{"compound": "Ag6SbPS6", "space_group": "R3, No. 146", "method": "PBE0@PBE", "computed bandgap energy [eV]": 2.49}
{"compound": "Zr6B3N2", "space_group": "C2/m, No. 12", "method": "r²SCAN", "density [g cm⁻³]": 6.185, "avg. NN distance rNN [Å]": 2.326, "length of lattice vector a [Å]": 5.872, "b [Å]": 10.15, "unit cell dimension c [Å]": 5.815, "β angle of the conventional unit cell [°]": 109.6}
{"compound": "Ni3GeTe4", "space_group": "I-42m", "method": "HSE06", "computed bandgap energy [eV]": 0.00}
{"compound": "MgScNO", "space_group": "Pbcm, No. 57", "system": "under an applied pressure of 6 GPa", "method": "DD-r2SCANH", "computed bandgap energy [eV]": 3.30}
{"compound": "Hf3ZrSb2As2", "space_group": "P-3m1", "system": "+1.5% biaxial strain in the (10-10) plane", "method": "PBEsol", "V/N [Å³/atom]": 21.6}
{"compound": "N", "space_group": "C2/m, No. 12", "system": "under an applied pressure of 0.5 GPa", "method": "r2SCAN+D3(BJ)", "computed bandgap energy [eV]": 7.40, "lab value": "N2 (Pa-3): optical gap = 8.5 eV (film, 6 K, VUV absorption)"}
{"compound": "Co2Pt3Ni2", "space_group": "I4mm, No. 107", "system": "[110] axis strained by +2.4%, remaining dimensions unchanged", "method": "SOGGA", "computed bandgap energy [eV]": 0.00}
{"compound": "Ru2Rh2Cu2AlGa", "space_group": "P4mm, No. 99", "method": "r²SCAN", "D(E) averaged from about 0.2 eV below to about 0.2 eV above EF [states/eV per atom]": 1.202}
{"compound": "W2VSnSe8", "space_group": "P3m1, No. 156", "method": "rev-vdW-DF2", "V/N [Å³/atom]": 21.9}
{"compound": "Mo4Ru6CoNi", "space_group": "Cm, No. 8", "method": "r2SCAN+rVV10", "computed bandgap energy [eV]": 0.00}
{"compound": "ZrSnSe2Te2", "space_group": "P2/m, No. 10", "system": "constrained to the TiSnSe2Te2 lattice", "method": "rVV10", "avg. NN distance rNN [Å]": 2.808, "mean Zr-site bond distance (CN = 6) [Å]": 2.773}
{"compound": "Au2NiSn", "space_group": "P4/nmm", "method": "HSE06", "remark": "doubtful: it relaxed to a cell whose proportions differ from the given one's by over 8%", "lowest q = 0 optical phonon frequency ν_opt (minus sign if imaginary) [cm^-1]": 29.49}
{"compound": "Ge2Mg2SeTe3", "space_group": "P3m1", "method": "MS-B86bl", "remark": "doubtful: it includes the strain energy of another functional's geometry", "ΔEf [eV per atom]": -0.33}
{"compound": "Mg2Pd5P2", "space_group": "P4/mmm, No. 123", "method": "PBEsol", "V/N [Å³/atom]": 15.1}
{"compound": "monoclinic Ag2CO3", "system": "[001] axis strained by +2%, remaining dimensions unchanged", "method": "GW (G₀W₀@HSE06)", "computed min. direct gap [eV]": 3.633}
{"compound": "BaPdBN", "space_group": "P4/nmm", "method": "r²SCAN", "ΔEf [eV per atom]": -0.91}
{"compound": "Al2Te3", "space_group": "I4_1md, No. 109", "method": "M06-SX", "computed min. direct gap [eV]": 2.724, "median optical excitation energy [eV]": 5.396, "lab value": "Al2Te3 (hexagonal, P63mc): band gap = 2.2 eV"}
{"compound": "TiTlBr6", "space_group": "R-3, No. 148", "method": "PBEsol", "D(E) averaged from about 0.2 eV below to about 0.2 eV above EF [states/eV per atom]": 0.433, "shear modulus (VRH average) [GPa]": 10.45, "E_VRH [GPa]": 26.41, "elastic stiffness constant C11 [GPa]": 30.76, "elastic stiffness constant C12 [GPa]": 9.04, "elastic stiffness constant C13 [GPa]": 13.21}
{"compound": "Hg2Zn5Se7", "space_group": "I-4m2", "method": "r²SCAN", "computed bandgap energy [eV]": 0.66}
{"compound": "PbSnZnSe3", "space_group": "I4mm, No. 107", "method": "PBEsol", "remark": "without LO-TO splitting", "highest-frequency Γ mode without LO–TO splitting [cm^-1]": 211}
{"compound": "Sc3As2Se", "space_group": "P-3m1, No. 164", "system": "ε_[11-20] = +1%, uniaxial", "method": "PET-OMat-S (machine-learned potential)", "strain energy per atom [meV atom⁻¹]": 0.695, "uniaxial stress σ (positive in tension) [GPa]": 1.094}
{"compound": "VCo2Al", "space_group": "P4/mmm, No. 123", "method": "PBEsol", "computed bandgap energy [eV]": 0.00}
{"compound": "Ru5Ni3", "space_group": "Im-3m, No. 229", "method": "PBEsol+DMFT", "long-time d-shell moment in the paramagnet (maximum over sites) [μB]": 0.532, "max. d-shell μ_inst [μB]": 1.659, "quasiparticle mass enhancement factor m*/mb": 1.469}
{"compound": "orthorhombic CaZrO3", "system": "under an applied pressure of 4 GPa", "method": "evGW0@r2SCAN", "computed bandgap energy [eV]": 6.14}